First-principles data

revTPSS run on ordered W₀.₅Mo₀.₅N in Pmm2 finished: volume = 10.1 Å³ per atom
PET-OMat-S (machine-learned potential) run on LiMnAs in P4/nmm, +1% biaxial strain in the (001) plane finished: volume = 15.9 Å³ per atom [observed: unstrained LiMnAs (P4/nmm): volume = 18.72 Å³/atom (diffraction)]
DFT-LDA run on SrCaO2 in R-3m, -2.4% uniaxial strain along [0001] finished: volume = 14.5 Å³ per atom
WC run on Zr₂NbN₃ in P-3m1 finished: volume = 11.5 Å³ per atom
SevenNet-l3i5 (machine-learned potential) run on KNaTa2Se6 in P4/mmm finished: volume = 27.2 Å³ per atom
PET-OMat-S (machine-learned potential) run on ordered Ba₀.₅Sr₀.₅TiO₃ in Fm-3m (remark: doubtful: the cells may differ in a second way, such as a distortion that only some of them made, so their differences needn't come from the stated change) finished: volume = 12.7 Å³ per atom
LAK run on Ni in Fm-3m finished: volume = 11.2 Å³ per atom [observed: volume = 10.94 Å³/atom (293 K, diffraction)]
DFT (PBEsol) run on Ti₂WN₃ in Immm finished: volume = 9.5 Å³ per atom
DFT (PBEsol) run on Fe₄PtPdNi₂ in Pmm2, -3% biaxial strain in the (100) plane finished: volume = 11.8 Å³ per atom
DFT (PBEsol) run on Os6GeAs in R-3m finished: volume = 14.5 Å³ per atom
DFT (PBE) run on K₂AgCoF₆ in Fm-3m, +0.5% biaxial strain in the (001) plane (remark: doubtful) finished: volume = 15.8 Å³ per atom
SevenNet-l3i5 (machine-learned potential) run on ordered Ba₀.₅Sr₀.₅TiSe₃ in P4/mmm finished: volume = 25.9 Å³ per atom
PET-OMat-S (machine-learned potential) run on CsCdF2I in Pmmm, -1% biaxial strain in the (001) plane finished: volume = 27.6 Å³ per atom
PBE+D3(BJ) run on LaLiOS in P4/nmm finished: volume = 17.0 Å³ per atom
CHGNet 0.3.0 (machine-learned potential) run on CuCrAsI in R3m, +1% biaxial strain in the (0001) plane finished: volume = 24.8 Å³ per atom
DFT-LDA run on ReMoTe4 in P-6m2 finished: volume = 23.7 Å³ per atom
DFT (PBEsol) run on MgSc₂HfO₆ in Imm2 finished: volume = 11.8 Å³ per atom
rSCAN run on KI in Fm-3m finished: volume = 44.5 Å³ per atom [observed: volume = 43.78 Å³/atom (diffraction)]
optB88-vdW run on WSnS₄ in P3m1 finished: volume = 21.1 Å³ per atom
PET-OMat-S (machine-learned potential) run on Ag2ClBr in P3m1 finished: volume = 29.5 Å³ per atom
EAM (force field) run on WPt in Pmma, -1% biaxial strain in the (100) plane finished: volume = 16.6 Å³ per atom
DFT (PBE) run on Nb₂Mo₂CN₃ in P2/m finished: volume = 10.4 Å³ per atom
MACE-MPA-0 (machine-learned potential) run on Sr₂ZrNbO₆ in P4/mmm finished: volume = 14.2 Å³ per atom
DFT (PBE) run on Nb₃Ni₃C in Fd-3m finished: volume = 13.2 Å³ per atom